Q: What does PBE give for Ni6Sn2BiSb in Pmm2?
A: The mean atomic volume is 16.3 A^3/atom.

Q: What does PET-OMat-S (machine-learned potential) give for orthorhombic ordered Zr$_{0.5}$Ti$_{0.5}$Si in No. 26?
A: The mean atomic volume is 16.5 A^3/atom.

Task: estimate the PBE+D3(BJ) result for Ti2MoReS8 in Pmm2.
Answer: mean atomic volume 17.5 A^3/atom

Q: What does PBE+D3(BJ) give for rhombohedral ZrSeTe in No. 160?
A: The mean atomic volume is 27.0 A^3/atom.

Q: What does PBE+D3(BJ) give for trigonal titanium disulfide (TiS$_{2}$) in No. 164?
A: The mean atomic volume is 17.9 A^3/atom.
In experiments on TiS2 (P-3m1), the volume is 18.96 Å³/atom (diffraction).

Q: What does PET-OMat-S (machine-learned potential) give for rock-salt lithium bromide in No. 225?
A: The mean atomic volume is 20.9 A^3/atom.
In the lab, LiBr (Fm-3m) shows a volume of 20.81 Å³/atom (diffraction).

Q: What does GFN1-xTB (tight binding) give for monoclinic InGa$_{2}$AlP$_{4}$ in No. 6?
A: The mean atomic volume is 22.9 A^3/atom.

Task: estimate the PET-OMat-S (machine-learned potential) result for monoclinic InGaAlP$_{3}$ in No. 8.
Answer: mean atomic volume 22.6 A^3/atom

Q: What does PBEsol give for orthorhombic TiVO$_{4}$ in No. 26?
A: The mean atomic volume is 16.0 A^3/atom.

Task: estimate the Stillinger-Weber (force field) result for Hg8SSeTe6 in Pmm2.
Answer: mean atomic volume 31.7 A^3/atom

Q: What does PBEsol give for orthorhombic PdNiGe$_{2}$ in No. 31?
A: The mean atomic volume is 14.5 A^3/atom.

Task: estimate the LDA result for tetragonal Li$_{6}$VBr$_{4}$Cl$_{4}$ in No. 139.
Answer: mean atomic volume 18.2 A^3/atom

Task: estimate the PBE result for C40 tungsten disilicide.
Answer: mean atomic volume 13.6 A^3/atom
Measurements on WSi2 (I4/mmm) find a volume of 13.48 Å³/atom (diffraction).

Task: estimate the PBE result for trigonal ordered Ge$_{0.75}$Si$_{0.25}$ in No. 156.
Answer: mean atomic volume 23.0 A^3/atom

Task: estimate the PBE result for Sn3Ge5 in P-43m.
Answer: mean atomic volume 28.5 A^3/atom

Q: What does Stillinger-Weber (force field) give for cubic ordered CdSe$_{0.75}$S$_{0.25}$ in No. 215?
A: The mean atomic volume is 26.9 A^3/atom.